Experiment gives Bi2O3 (P21/c) a formation enthalpy of -577 kJ/mol (298 K). At the BEEF-vdW level, alpha-Bi2O3 (P2_1/c) shows a formation energy per atom of -1.23 eV/atom.
When PtAs2 (Pa-3) is measured, the formation enthalpy is -175.7 kJ/mol, or -0.6071 eV/atom (powder, 298 K, torsion effusion decomposition pressures). According to LDA, sperrylite (PtAs2) has a formation energy per atom of -0.57 eV/atom.
According to r2SCAN, lacunar spinel GaMo4S8 (F-43m) has a formation energy per atom of -0.93 eV/atom.
According to revPBE, SrHI3O9 (P2_1/c) (remark: it relaxed far from the starting structure) has a formation energy per atom of -0.69 eV/atom.